First-principles data

PET-MAD (a learned potential that was trained on r2SCAN), at its own relaxed structure and not DFT's gives tetragonal Nb$_{5}$Ge$_{3}$ a formation energy of -0.54 eV/atom.
PBEsol gives KAg$_{2}$PS$_{4}$ (I$\bar{4}$2m, no. 121) a lattice constant a of 6.499 Å and a lattice constant c of 8.299 Å. In experiments on it, a = 6.598, c = 8.155 Å (single crystal, 293 K, single-crystal X-ray diffraction).
rev-vdW-DF2 gives WCl$_{4}$ (C2/m, no. 12) a volume of 23.1 Å³/atom.
BLYP predicts that scheelite CaWO$_{4}$ has a bulk modulus of 69 GPa. When it is measured, the bulk modulus is 74 GPa (scheelite, powder, ADXRD in diamond-anvil cell).
QSGW with the vertex predicts that orthorhombic BiTaO$_{4}$ (geometry optimized with r2SCAN) has a calculated band gap of 5.51 eV. As measured, BiTaO4 (P-1) has a band gap of 2.77 eV (powder, UV-visible diffuse reflectance).
BEEF-vdW predicts that ThO2 (Fm-3m) has a volume of 14.9 Å³/atom. Experiment gives ThO2 (Fm-3m) a volume of 14.57 Å³/atom (diffraction).
G0W0 from r2SCAN, plus r2SCAN's shift by spin-orbit coupling gives Cd$_{4}$As$_{2}$I$_{3}$ (Pa$\bar{3}$, no. 205) (lattice parameters and atomic positions from r2SCAN+rVV10) a calculated least direct gap of 2.31 eV.
HSE06+D3 gives yttrium iron garnet (Y$_{3}$Fe$_{5}$O$_{12}$) an isotropic shear modulus of 80.6 GPa, an isotropic Young's modulus of 209 GPa, an isotropic Poisson's ratio of 0.298, an elastic constant C11 of 282 GPa, an elastic constant C12 of 118 GPa and an elastic constant C13 of 118 GPa. Experimentally, it has a shear modulus of 78.33 GPa (garnet, 293 K, Hill average of single-crystal elastic constants, ultrasonic pulse), a Young's modulus of 200.6 GPa (garnet, 298 K, Hill average of single-crystal stiffnesses), a Poisson's ratio of 0.292 (garnet, 296 K, Hill average of single-crystal stiffnesses), a C11 of 269 GPa (single crystal) and a C12 of 110.6 GPa (garnet, 298 K).